1. Ga4SbAs3 [P-43m]: PET-MAD-S 1.6+D3(BJ) (machine-learned potential) G_Hill 38.37 GPa, modulus of elasticity (Hill average) 95.27 GPa, elastic constant C11 96.53 GPa, elastic constant C12 43.92 GPa, elastic constant C44 49.41 GPa, Poisson's ratio (Hill) 0.242
2. KAs4O6I [P6/mmm]: DFT-PBEsol G_Hill 15.87 GPa, modulus of elasticity (Hill average) 41.71 GPa, elastic constant C11 145.1 GPa, elastic constant C12 52.15 GPa, elastic constant C13 8.44 GPa
3. rhombohedral bismuth titanium oxide (BiTiO₃) [R3m]: MACE-MPA-0 (machine-learned potential) G_Hill 47.23 GPa, modulus of elasticity (Hill average) 123.6 GPa, elastic constant C11 179.7 GPa, elastic constant C12 78.83 GPa, elastic constant C13 74.26 GPa, elastic constant C33 156.2 GPa
4. TiSiO4 [Cc]: rigid-ion Morse (force field) G_Hill 11.77 GPa, modulus of elasticity (Hill average) 27.12 GPa, Poisson's ratio (Hill) 0.152, polycrystalline P-wave velocity 3.971 km/s, speed of sound (shear waves, polycrystal) 2.543 km/s, Debye temperature derived from elastic moduli 300.1 K
5. rhombohedral nickel tungsten oxide (Ni₃WO₆) [R3]: PET-OMat-S (machine-learned potential) G_Hill 76.67 GPa, modulus of elasticity (Hill average) 198.7 GPa, elastic constant C11 275.3 GPa, elastic constant C12 115.8 GPa, elastic constant C13 108.4 GPa, elastic constant C33 246.7 GPa
6. tetragonal Ti₂TaC₂N [I4mm]: PET-OMat-S (machine-learned potential) G_Hill 175.0 GPa, modulus of elasticity (Hill average) 431.7 GPa, elastic constant C11 500.1 GPa, elastic constant C12 187.3 GPa, elastic constant C13 127.8 GPa, elastic constant C33 540.4 GPa
7. Ga2AlP2Sb [P3m1]: DFT (r2SCAN) G_Hill 45.93 GPa, modulus of elasticity (Hill average) 114.1 GPa, elastic constant C11 142.4 GPa, elastic constant C12 41.17 GPa, elastic constant C13 35.33 GPa
8. InGa3Te4 [P3m1]: PBE+D3(BJ) G_Hill 16.88 GPa, modulus of elasticity (Hill average) 41.64 GPa, elastic constant C11 66.14 GPa, elastic constant C12 19.38 GPa, elastic constant C13 11.62 GPa
9. rhombohedral bismuth titanium aluminum oxide (Bi₂TiAlO₆) [R3]: PET-OMat-S (machine-learned potential) G_Hill 42.93 GPa, modulus of elasticity (Hill average) 113.9 GPa, elastic constant C11 211.1 GPa, elastic constant C12 119.9 GPa, elastic constant C13 65.32 GPa, elastic constant C33 124.3 GPa
10. hexagonal tantalum niobium carbide (Ta₅NbC₆) [P6̄]: SevenNet-0 (machine-learned potential) G_Hill 81.96 GPa, modulus of elasticity (Hill average) 225.7 GPa, elastic constant C11 385.2 GPa, elastic constant C12 269.1 GPa, elastic constant C13 236.4 GPa, elastic constant C33 507.9 GPa
11. Ga2PAs [P-4m2], on the lattice of Al2PAs: DFT-PBE G_Hill 45.86 GPa, modulus of elasticity (Hill average) 112.8 GPa, elastic constant C11 139.4 GPa, elastic constant C12 22.45 GPa, elastic constant C13 47.89 GPa
12. ZnO [F-43m]: LDA+U G_Hill 49.03 GPa, modulus of elasticity (Hill average) 134.0 GPa, elastic constant C11 198.2 GPa, elastic constant C12 152.0 GPa, elastic constant C44 80.68 GPa; vs expt.: ZnO (P63mc): shear modulus = 45.5 GPa (298 K, isotropic average from single-crystal elastic constants), Young's modulus = 125 GPa (polycrystal, 298 K)
13. cubic zinc vanadium selenide (ZnV₂Se₄) [Fd3̄m]: MACE-MPA-0 (machine-learned potential) G_Hill 20.76 GPa, modulus of elasticity (Hill average) 56.42 GPa, elastic constant C11 88.67 GPa, elastic constant C12 55.76 GPa, elastic constant C44 24.25 GPa, Poisson's ratio (Hill) 0.359
14. monoclinic Al₈C₃Ge₃ [C2/m]: PET-OMat-S (machine-learned potential) G_Hill 31.27 GPa, modulus of elasticity (Hill average) 83.78 GPa, Poisson's ratio (Hill) 0.340, polycrystalline P-wave velocity 6.130 km/s, speed of sound (shear waves, polycrystal) 3.022 km/s, Debye temperature derived from elastic moduli 398.6 K
15. orthorhombic GaAlPSb [Pmm2]: DFT-PBEsol G_Hill 37.26 GPa, modulus of elasticity (Hill average) 94.13 GPa, Poisson's ratio (Hill) 0.263, Vickers hardness (empirical model) 5.627 GPa, polycrystalline P-wave velocity 5.212 km/s
16. Na2La2Sb2O [Imm2]: MACE-MPA-0 (machine-learned potential) G_Hill 25.01 GPa, modulus of elasticity (Hill average) 63.96 GPa
17. monoclinic copper cadmium tin oxide (Cu₂Cd₃Sn₃O₈) [C2]: SevenNet-0+D3(BJ) (machine-learned potential) (remark: doubtful: it relaxed to a cell whose proportions differ from the given one's by over 8%) G_Hill 12.39 GPa, modulus of elasticity (Hill average) 34.73 GPa, Poisson's ratio (Hill) 0.402, polycrystalline P-wave velocity 3.373 km/s, speed of sound (shear waves, polycrystal) 1.369 km/s, Debye temperature derived from elastic moduli 187.6 K
18. trigonal Fe₂SeTe [P3̄m1]: PET-OMat-S (machine-learned potential) G_Hill 29.02 GPa, modulus of elasticity (Hill average) 78.11 GPa, elastic constant C11 132.3 GPa, elastic constant C12 63.30 GPa, elastic constant C13 63.68 GPa, elastic constant C33 114.9 GPa
19. cubic Ge₃As₄ [P4̄3m]: DFT-PBE G_Hill 28.18 GPa, modulus of elasticity (Hill average) 70.63 GPa, elastic constant C11 77.55 GPa, elastic constant C12 32.81 GPa, elastic constant C44 32.88 GPa
20. trigonal gallium aluminum nitride (GaAl₂N₃) [P3m1]: DFT-PBE G_Hill 114.2 GPa, modulus of elasticity (Hill average) 284.5 GPa, elastic constant C11 355.7 GPa, elastic constant C12 122.6 GPa, elastic constant C13 90.61 GPa
21. cubic MoRu₃ intermetallic [Pm3̄m]: PET-OMat-S (machine-learned potential) G_Hill 138.5 GPa, modulus of elasticity (Hill average) 357.3 GPa, elastic constant C11 394.3 GPa, elastic constant C12 227.2 GPa, elastic constant C44 194.4 GPa, Poisson's ratio (Hill) 0.289
22. Ti [Fm-3m]: PET-MAD-S 1.6 (machine-learned potential) G_Hill 20.20 GPa, modulus of elasticity (Hill average) 56.21 GPa, elastic constant C11 94.56 GPa, elastic constant C12 81.69 GPa, elastic constant C44 41.32 GPa; vs expt.: Ti (P63/mmc): shear modulus = 44.8 GPa (polycrystal, annealed); Ti (hcp, P63/mmc): Young's modulus = 110 GPa
23. La2NiAlO6 [P4/mmm]: PET-OMat-S (machine-learned potential) G_Hill 105.8 GPa, modulus of elasticity (Hill average) 263.9 GPa, elastic constant C11 318.9 GPa, elastic constant C12 106.1 GPa, elastic constant C13 107.1 GPa, elastic constant C33 289.6 GPa
24. orthorhombic gallium vanadium oxide (GaVO₄) [Cmmm]: MACE-MPA-0 (machine-learned potential) G_Hill 82.10 GPa, modulus of elasticity (Hill average) 212.8 GPa, Poisson's ratio (Hill) 0.296, polycrystalline P-wave velocity 7.561 km/s, speed of sound (shear waves, polycrystal) 4.071 km/s, Debye temperature derived from elastic moduli 621.6 K
25. cubic barium tantalum oxide (BaTaO₃) [Pm3̄m]: PET-OMat-S (machine-learned potential) G_Hill 83.22 GPa, modulus of elasticity (Hill average) 215.3 GPa, elastic constant C11 329.9 GPa, elastic constant C12 95.69 GPa, elastic constant C44 66.04 GPa, Poisson's ratio (Hill) 0.293
26. rock-salt NaBr [Fm-3m]: DFT-PBE G_Hill 11.15 GPa, modulus of elasticity (Hill average) 28.05 GPa, ΔE relative to the CsCl-type structure -151.0 meV atom⁻¹, Poisson's ratio (Hill) 0.258, polycrystalline P-wave velocity 3.317 km/s, speed of sound (shear waves, polycrystal) 1.894 km/s; vs expt.: shear modulus = 11.6 GPa, Young's modulus = 28 GPa (cubic, 293 K, polycrystal average from single-crystal data), Poisson's ratio = 0.264 (NaCl structure, polycrystal, 298 K, Voigt-Reuss-Hill average of single-crystal constants, from single-crystal elastic constants), longitudinal speed of sound = 3.284 km/s (298 K), transverse speed of sound = 1.912 km/s (NaCl structure, polycrystal, derived from elastic constants and density, VRH average)
27. trigonal Ni₄Cu₅Sn₃ intermetallic [P3m1]: PET-OMat-S (machine-learned potential) G_Hill 26.80 GPa, modulus of elasticity (Hill average) 75.44 GPa, elastic constant C11 213.2 GPa, elastic constant C12 109.6 GPa, elastic constant C13 85.55 GPa, elastic constant C33 235.2 GPa
28. NaLiPd6 [C2/m]: PET-OMat-S (machine-learned potential) G_Hill 36.72 GPa, modulus of elasticity (Hill average) 98.98 GPa, Poisson's ratio (Hill) 0.348, polycrystalline P-wave velocity 4.185 km/s, speed of sound (shear waves, polycrystal) 2.022 km/s, Debye temperature derived from elastic moduli 271.7 K
29. tetragonal strontium tin niobium oxide (SrSnNb₂O₆) [P4/mmm]: MACE-MPA-0 (machine-learned potential) G_Hill 50.88 GPa, modulus of elasticity (Hill average) 139.8 GPa, elastic constant C11 326.7 GPa, elastic constant C12 117.6 GPa, elastic constant C13 119.2 GPa, elastic constant C33 293.7 GPa
30. monoclinic indium gallium aluminum oxide (In₂GaAlO₆) [Cm]: MACE-MPA-0+D3(BJ) (machine-learned potential) G_Hill 45.25 GPa, modulus of elasticity (Hill average) 123.6 GPa
31. rhombohedral titanium chromium cobalt antimonide (TiCrCo₂Sb₂) [R3m]: SevenNet-0 (machine-learned potential) G_Hill 34.71 GPa, modulus of elasticity (Hill average) 94.20 GPa, elastic constant C11 146.3 GPa, elastic constant C12 80.98 GPa, elastic constant C13 91.42 GPa, elastic constant C33 173.2 GPa
32. hexagonal hafnium molybdenum nitride (HfMo₂N₃) [P6̄m2]: PET-MAD-S 1.6 (machine-learned potential) G_Hill 167.4 GPa, modulus of elasticity (Hill average) 421.0 GPa, elastic constant C11 430.1 GPa, elastic constant C12 168.9 GPa, elastic constant C13 213.9 GPa, elastic constant C33 598.2 GPa